According to DFT-LDA, a sheet of NaGaSe2 (on the lattice of InGaSe2) has a density of states within about 0.2 eV of the Fermi level of 1.160 states/eV per atom.

At the DFT (PBEsol) level, HfZrN2 (P4/mmm) shows a lowest optical phonon at the zone centre (negative if imaginary) of 177.3 cm⁻¹.

At the PBE+D3(BJ) level, trigonal Se (P3221) shows a lattice constant a of 4.062 Å, a lattice constant c of 5.134 Å, a density of 5.364 g/cm³, a mean distance to the nearest neighbour of 2.444 Å, a shortest distance from Se to its first shell of neighbours of 2.444 Å and a longest distance from Se to its first shell of neighbours of 2.444 Å. In experiments on it, a = 4.366, c = 4.954 Å (γ, A8, 298 K) and the density is 4.79 g/cm³ (metallic, 298 K).

At the GW (G0W0 from PBE) level, RbPF₆ (rubidium hexafluorophosphate) (No. 148) shows a computed smallest direct gap of 12.20 eV.

At the DFT (PBEsol) level, Hf₃C₂ (No. 194) (at a pressure of 6 GPa) shows a volume of 14 Å³/atom.

According to DFT (PBEsol), HfZr₂NbO₈ (No. 25) (biaxial ε∥ = -1%, (001) plane) has a volume of 11 Å³/atom.

According to MACE-MPA-0 (machine-learned potential), Sn₂SiGeS₈ (No. 47) has a volume of 22 Å³/atom.

According to mBJ+SOC, Cs₂HfF₆ (caesium hexafluorohafnate) (No. 225) (at a pressure of 5 GPa) (remark: doubtful) has a hole mass (harmonic mean over directions) of 5.927 m_e.

According to PET-MAD-S 1.6 (machine-learned potential), ZnTe (zinc telluride) (No. 181) has a volume of 26 Å³/atom. Measurements on ZnTe (F-43m) find a volume of 28.08 Å³/atom (diffraction).

According to LAK, Mg₇V (No. 139) (+2.4% biaxial strain parallel to (110), zero out-of-plane strain) has a computed band gap of 0.0 eV.

At the r2SCAN+SOC level, NbSi6C7 (R3m) shows a density of states within about 0.4 eV of the Fermi level of 0.160 states/eV per atom.

According to LDA+SOC, Cs₂TiF₆ (caesium hexafluorotitanate) (No. 164) (biaxial ε∥ = -1.5%, (0001) plane) has a computed band gap of 5.0 eV.